Calculated properties

Crystal & Space group & Case & Functional & Remark & Calculated bandgap energy [eV] & observed \\
\hline
ScSeS & P2$_1$ & (100) surface plane, slab thickness = 11.0 Å & r2SCAN+D3(BJ)-ATM & doubtful: the cell's symmetry or starting geometry may have kept it from a lower structure & 0.0 & - \\
Hf$_2$MnRh & P4/mmm & (110) surface plane, slab thickness = 8.9 Å & hybrid DFT (HSE06) & - & 0.0 & - \\
Ta3In & P4/mmm & - & vdW-DF-cx & - & 0.0 & - \\
RbTlAu$_2$I$_4$ & I222 & (001) surface plane, slab thickness = 8.7 Å & DFT (PBEsol) & - & 2.5 & - \\
TiAl$_6$ & C2/m & (100) surface plane, slab thickness = 9.5 Å & TM & - & 0.0 & - \\
Ba$_3$Lu$_4$O$_9$ & R32 & - & hybrid DFT (HSE06) & - & 4.8 & Ba3Lu4O9 (R3): band gap 5.64 eV (powder, diffuse reflectance) \\
NiTi martensite & - & (001) surface plane, slab thickness = 18.6 Å & HSE12s & - & 0.0 & bulk NiTi (martensite, P21/m): band gap 0 eV (metallic, no gap) \\
SrAgAlGa$_5$ & P4mm & - & HSE12s & - & 0.0 & - \\